DFT results

We ran LDA on MgN2RbSc (space group P-4m2) and found that its hole eff. mass (directional harmonic avg.) is 1.526 m_e, its shear modulus (VRH average) is 19.63 GPa, its Hill-averaged Young's modulus is 52.59 GPa, its elastic stiffness coefficient c11 is 131.9 GPa and its elastic stiffness coefficient c12 is 61.61 GPa.
When M'-YTaO4 (space group P2/c) (at 10 GPa) is calculated with PBE, the hole eff. mass (directional harmonic avg.) is 1.866 m_e.
We ran r2SCAN on AlO3Sc (space group R-3c) (at 10 gigapascals) and found that its hole eff. mass (directional harmonic avg.) is 0.931 m_e.
We ran PW91 on Al3GaN4 (space group Cm) (biaxial ε∥ = -2.25%, (001) plane) and found that its hole eff. mass (directional harmonic avg.) is 0.677 m_e.
When CdS2Zn (space group P3m1) (biaxial ε∥ = +1.5%, (0001) plane) is calculated with GLLB-SC, the hole eff. mass (directional harmonic avg.) is 0.517 m_e.
When C3Si (space group Imm2) (ε = +3% along [100], all other strain components zero) is calculated with PBE+D3(BJ), the hole eff. mass (directional harmonic avg.) is 0.542 m_e.
When GeN4O2Si2Ti (space group P1) (uniaxially strained by +2% along [010]) is calculated with LDA, the hole eff. mass (directional harmonic avg.) is 2.441 m_e.
We ran GFN1-xTB (tight binding) on WS2 (space group P63/mmc) (+2.4% uniaxial strain along [11-20], other dimensions held) and found that its hole eff. mass (directional harmonic avg.) is 0.618 m_e, its energy relative to the unstrained structure is 5.868 meV atom⁻¹ and its axial stress under uniaxial loading (tensile positive) is 4.449 GPa. Experiment gives WS2 (single layer, P63/mmc) a hole mass of 0.39 m_e (monolayer, film, 300 K, parabolic fit of ARPES bands).
When HfSnTe2Se2 (space group C2) (+0.75% uniaxial strain along [100]) is calculated with r2SCAN (remark: doubtful), the hole eff. mass (directional harmonic avg.) is 0.703 m_e.
When GaIn3O8Zn2 (space group Cm) is calculated with PBE (remark: doubtful), the hole eff. mass (directional harmonic avg.) is 0.846 m_e.
We ran PBEsol on a sheet of GaTe (-1% biaxial strain in its plane) and found that its hole eff. mass (directional harmonic avg.) is 0.323 m_e, its energy relative to the unstrained structure is 1.649 meV atom⁻¹ and its mean in-plane stress (σxx + σyy)/2 (negative in compression) is -0.576 N/m.
When Cu2GaO4Sc (space group P-31m) is calculated with LDA, the hole eff. mass (directional harmonic avg.) is 2.227 m_e.
We ran GLLB-SC on Ga5AlP6 (space group C222) (+1.2% biaxial strain in the (001) plane) and found that its hole eff. mass (directional harmonic avg.) is 0.291 m_e.
We ran rVV10 on Al4TeSeS2 (space group P3m1) and found that its hole eff. mass (directional harmonic avg.) is 0.313 m_e.
We ran LDA on Be2N2Zn (space group P-3m1) and found that its hole eff. mass (directional harmonic avg.) is 0.622 m_e.
We ran LDA on Sn4S5Se3 (space group Cm) (remark: doubtful) and found that its hole eff. mass (directional harmonic avg.) is 0.624 m_e.
We ran PBEsol on insoluble anhydrite (CaO4S) ((100) plane strained biaxially by +1%, remaining dimensions unchanged) (remark: doubtful) and found that its hole eff. mass (directional harmonic avg.) is 3.617 m_e.
When In4GaAlP6 (space group Cm) (-3% uniaxial strain along [100]) is calculated with PBE (remark: doubtful: the cell isn't fully relaxed), the hole eff. mass (directional harmonic avg.) is 0.191 m_e, the energy relative to the unstrained structure is 4.556 meV atom⁻¹ and the axial stress under uniaxial loading (tensile positive) is -1.947 GPa.
We ran PBEsol on AlBiGa2O6 (space group Cm) (remark: doubtful) and found that its hole eff. mass (directional harmonic avg.) is 1.630 m_e.
When α-BrNTi (space group Pmmn) is calculated with r2SCAN+rVV10 (remark: doubtful), the hole eff. mass (directional harmonic avg.) is 0.368 m_e.
When BrCuLuN (space group P3m1) is calculated with PBE, the hole eff. mass (directional harmonic avg.) is 2.045 m_e.
When Hg3Mg2O5 (space group Imm2) is calculated with r2SCAN (remark: doubtful), the hole eff. mass (directional harmonic avg.) is 2.332 m_e.
We ran PBE on GaVO4 (space group P-421m) (remark: doubtful) and found that its hole eff. mass (directional harmonic avg.) is 3.245 m_e.
We ran r2SCAN on an ultrathin sheet of Ga2SSe (-1% equibiaxial in-plane strain) (remark: doubtful) and found that its hole eff. mass (directional harmonic avg.) is 0.280 m_e.
When CuSbC2O6 (space group R-3) (at 1.5 GPa) is calculated with PBEsol, the hole eff. mass (directional harmonic avg.) is 2.412 m_e.
We ran PBE on InN5Sc4 (space group C2/m) and found that its hole eff. mass (directional harmonic avg.) is 0.507 m_e.
When O4SbTa (space group Cmmm) is calculated with PBE (remark: doubtful), the hole eff. mass (directional harmonic avg.) is 1.427 m_e.
We ran GLLB-SC on monoclinic HfO2 (space group P21/c) (remark: doubtful) and found that its hole eff. mass (directional harmonic avg.) is 4.065 m_e.
When As4GeSiZn2 (space group Pc) is calculated with PBEsol, the hole eff. mass (directional harmonic avg.) is 0.125 m_e.
We ran r2SCAN on wurtzite CSi (biaxial ε∥ = +1.5%, (0001) plane) and found that its hole eff. mass (directional harmonic avg.) is 0.579 m_e, its energy relative to the unstrained structure is 8.862 meV atom⁻¹ and its mean biaxial stress (tension positive) is 8.887 GPa. Measurements on unstrained CSi (phase not stated) find a hole mass of 1 m_e (mean value).
When KLiNb2O6 (space group R3m) ((0001) plane strained biaxially by +1.6%, remaining dimensions unchanged) is calculated with PBEsol (remark: doubtful), the hole eff. mass (directional harmonic avg.) is 2.138 m_e.
We ran revPBE+D3(BJ) on GaIn3SSe3 (space group P3m1) and found that its hole eff. mass (directional harmonic avg.) is 0.191 m_e.